Simulation summary

1. Sn<sub>4</sub>Ni<sub>3</sub>Co<sub>3</sub>TeS<sub>3</sub> [No. 8], -0.8% uniaxial strain along [010]: DFT (PBE) density of states within about 0.4 eV of the Fermi energy 0.651 states/eV per atom, E<sub>strain</sub> 0.335 meV per atom, uniaxial stress (tension positive) -0.814 GPa
2. VNbN<sub>2</sub> [No. 156]: DFT (PBE) density of states within about 0.2 eV of the Fermi energy 0.560 states/eV per atom, average electron speed at the Fermi level 2.610 10⁵ m/s, orientationally averaged unscreened plasma frequency 3.143 eV, intraband plasma energy for polarisation parallel to the basal plane 3.122 eV, Drude plasma frequency for light polarized along c 3.184 eV, ρ<sub>0λ</sub> averaged over transport directions 15.39 10⁻¹⁶ Ω m²
3. Al<sub>2</sub>Sn [No. 139], on the lattice of GaAl2: DFT (PBEsol) (remark: doubtful) average electron speed at the Fermi level 12.78 10⁵ m/s
4. spinel In<sub>2</sub>CdO<sub>4</sub> [No. 227], +1.5% uniaxial strain along [110], other dimensions held: WC calculated min. direct gap 0.880 eV
5. PbSnS<sub>2</sub> [No. 123], +1.5% shear strain between [110] and [001]: DFT (PBEsol) minimum optical phonon frequency ω<sub>min</sub> at the Γ point (imaginary modes negative) -80.51 cm⁻¹
6. Cd<sub>3</sub>AgCu<sub>3</sub>Co [No. 99]: PET-OMat-S (machine-learned potential) (remark: not the ground state) B<sub>0</sub> 92 GPa
7. Sc<sub>2</sub>Te<sub>3</sub> [No. 166]: PBE+D3(BJ) B<sub>0</sub> 34 GPa
8. SiBr<sub>3</sub> [No. 12], +3.38% shear strain between [100] and [010]: rev-vdW-DF2 (remark: without LO-TO splitting) ω<sub>max</sub>(Γ) 534 cm⁻¹
9. AlZr<sub>2</sub> [No. 140]: DFT (PBE) density of states within about 0.2 eV of the Fermi energy 1.125 states/eV per atom
10. rock-salt PbSe [Fm-3m], at 4 GPa: DFT (r2SCAN) atomic volume 27.6 Å³ per atom [experimental value: PbSe (Fm-3m) at ambient pressure: volume = 28.45 Å³/atom (120 K, diffraction)]
11. InGaY<sub>2</sub>N<sub>4</sub> [No. 119]: PET-MAD-S 1.6 (machine-learned potential) (remark: without LO-TO splitting) ω<sub>max</sub>(Γ) 599 cm⁻¹
12. AlNi<sub>2</sub>Mn [No. 225], +3% uniaxial strain along [001]: DFT (PBE) density of states within about 0.2 eV of the Fermi energy 0.688 states/eV per atom, average electron speed at the Fermi level 4.093 10⁵ m/s, spin polarization near the Fermi level -35.17 %, highest spin moment of any atom 3.182 Bohr magnetons
13. VHf<sub>11</sub>O<sub>24</sub> [No. 25]: DFT (PBE) effective mass of electrons 3.18 m₀
14. Mn5Si3-type Y<sub>5</sub>Si<sub>3</sub>: TPSS density of states within about 0.4 eV of the Fermi energy 0.637 states/eV per atom
15. Ga<sub>2</sub>PdLi [No. 225], +0.8% biaxial strain in the (001) plane: DFT (PBEsol) minimum optical phonon frequency ω<sub>min</sub> at the Γ point (imaginary modes negative) 144.0 cm⁻¹
16. ordered Ge<sub>0.5</sub>Si<sub>0.5</sub>O<sub>2</sub> [No. 113], -2.4% biaxial strain in the (100) plane: DFT (PBEsol) harmonic mean of the directional hole effective masses 1.478 m₀, average of the two in-plane principal stresses (tension taken as positive) -11.47 GPa
17. Co<sub>8</sub>WTaTi<sub>2</sub> [No. 160], +2% biaxial strain in the (0001) plane: DFT (PBE) atomic volume 12.6 Å³ per atom
18. In2AlAsSb2 [P3m1]: DFT (PBEsol) B<sub>0</sub> 49 GPa
19. SnZrMg<sub>2</sub>O<sub>6</sub> [No. 123]: DFT (PBE) (remark: without LO-TO splitting) ω<sub>max</sub>(Γ) 831 cm⁻¹
20. NiP2O6 [P-31m]: HSE03 (remark: not the ground state) net magnetization 0.22 μB per atom
21. CuO [P42/mmc], -1.5% biaxial strain in the (001) plane: DFT (PBE) a-axis length 2.913 Å, cell length c 5.239 Å, density ρ 5.943 g/cm^3, mean nearest-neighbour (NN) spacing 1.959 Å, shortest Cu nearest-neighbour distance 1.959 Å, longest center-to-vertex distance in the Cu coordination polyhedron 1.959 Å [experimental value: unstrained CuO (tenorite, C2/c): density = 6.509 g/cm³ (X-ray)]
22. B<sub>2</sub>AsSb [No. 115]: DFT (PBEsol) calculated min. direct gap 0.808 eV
23. ordered Si<sub>0.5</sub>Ge<sub>0.3</sub>Sn<sub>0.2</sub> [No. 160], +2.4% uniaxial strain along [0001]: DFT (r2SCAN) a-axis length 4.042 Å, cell length c 50.96 Å, density ρ 4.117 g/cm^3, mean nearest-neighbour (NN) spacing 2.460 Å, shortest Si nearest-neighbour distance 2.389 Å, longest center-to-vertex distance in the Si coordination polyhedron 2.628 Å
24. Pt<sub>5</sub>CoFe<sub>6</sub> [No. 123]: EAM (force field) B<sub>0</sub> 188 GPa